compound; space group; case; theory; remark; result; lab value
MgBr2 (magnesium bromide); R-3m, No. 166; fixed MgCl2 cell; revPBE+D3; -; "Hill-averaged shear modulus GH 28.55 GPa; Young's modulus E in the Hill approximation 74.33 GPa; c11 109.7 GPa; c12 44.10 GPa; c13 39.59 GPa"; -
ordered CsGeCl1.5Br1.5; Cm, No. 8; -; DFT (LDA); -; "shortest bond length from Cs to its first coordination sphere 3.627 Å; longest Cs bond length in the first coordination shell 3.841 Å"; -
rock-salt indium nitride; Fm-3m, No. 225; -; DFT-PBE; -; average volume per atom 13 A^3/atom; InN (P63mc): volume = 15.39 Å³/atom (diffraction)
anatase-type zirconia; -; -; rigid-ion Morse (force field); -; Debye temperature (elastic) 524.1 K; -
pyrochlore cadmium pyrotantalate; -; +3% equibiaxial strain in (110); DFT-PBEsol; doubtful; hole effective mass (harmonic mean over directions) 1.070 m₀; -
PbGeSi2O8; P3m1, No. 156; -; DFT-PBE; -; electron band mass 0.61 m₀; -
BaNi2As2; C2/m; +2% biaxial strain in the (001) plane, other dimensions held; CHGNet 0.3.0 (machine-learned potential); -; "strain-induced change in total energy 4.842 meV/atom; avg. in-plane stress (+ = tension) 1.903 GPa"; -
Al2NP; P3m1, No. 156; +0.5% equibiaxial strain in (0001); SevenNet-l3i5 (machine-learned potential); -; "strain-induced change in total energy 0.447 meV/atom; avg. in-plane stress (+ = tension) 0.976 GPa"; -
Sc5Al2Sb7; C2/m, No. 12; -; DFT-PBEsol; -; ΔHf -0.6 eV/atom; -
AsTe; Fm-3m, No. 225; +1% equibiaxial strain in (001); revTPSS; -; "density of states within about 0.2 eV of the Fermi energy 0.538 states/eV per atom; Fermi velocity averaged over the Fermi surface 14.87 10⁵ m/s; strain-induced change in total energy 2.438 meV/atom; avg. in-plane stress (+ = tension) 1.533 GPa"; -
Ru3CoAl6; P3m1, No. 156; -; DFT-PBEsol; -; density of states within about 0.2 eV of the Fermi energy 0.504 states/eV per atom; -
ordered Zn0.5Cd0.5In2Se4; C2, No. 5; under uniaxial strain of +0.5% in the [001] direction; DFT (r2SCAN); -; electron band mass 0.15 m₀; -
RuIrCo; P3m1, No. 156; -0.75% equibiaxial strain in (0001); DFT-PBEsol; -; magnetic moment 0.0 μB/atom; -
ZrMg2; Fd-3m; -; DFT-PBE; -; density of states within about 0.2 eV of the Fermi energy 1.708 states/eV per atom; -
AsSbSTe2; -; 2D sheet; PBE+D3(BJ); doubtful: the k-points may have missed a band edge, or a crossing of bands; computed minimum vertical band gap 1.040 eV; -
wurtzite germanium carbide; P6_3mc, No. 186; -; r2SCAN+D3(BJ); -; computed electronic band gap 2.7 eV; -
Ti2TaVGe2Si6; C2; -1% uniaxial strain along [010]; DFT-PBEsol; -; "longest Si bond length in the first coordination shell 3.261 Å; strain averaged over the two transverse directions 0.099 %"; -
CuPt-ordered In0.5Ga0.5P; R3m, No. 160; -; GLLB-SC; -; hole effective mass (harmonic mean over directions) 0.218 m₀; -
TaNb2VC2; Cm, No. 8; -; DFT-PBE; -; density of states within about 0.2 eV of the Fermi energy 0.375 states/eV per atom; -
TaMnFe4; P-6m2, No. 187; -; DFT-PBE; -; "crystallographic density Dx 10.04 g cm⁻³; mean nearest-neighbor separation 2.488 Å; length of lattice vector a 4.749 Å; c-axis lattice parameter 7.778 Å; Ta-site bond length averaged over the 16 nearest neighbours 2.820 Å"; -
Au2TiCO; Amm2, No. 38; -; DFT-PBEsol; doubtful; density of states within about 0.2 eV of the Fermi energy 0.508 states/eV per atom; -
L12 Fe3Ni; -; -; DFT-PBEsol; doubtful; average volume per atom 11 A^3/atom; -
ordered Cd0.4Zn0.6S0.8Se0.2; R3m, No. 160; -2.4% equibiaxial strain in (0001); DFT-PBEsol; -; electron band mass 0.12 m₀; -
CdSn3O4; -; sheet, on the lattice of PbSn3O4; DFT-PBEsol; doubtful; computed minimum vertical band gap 1.692 eV; -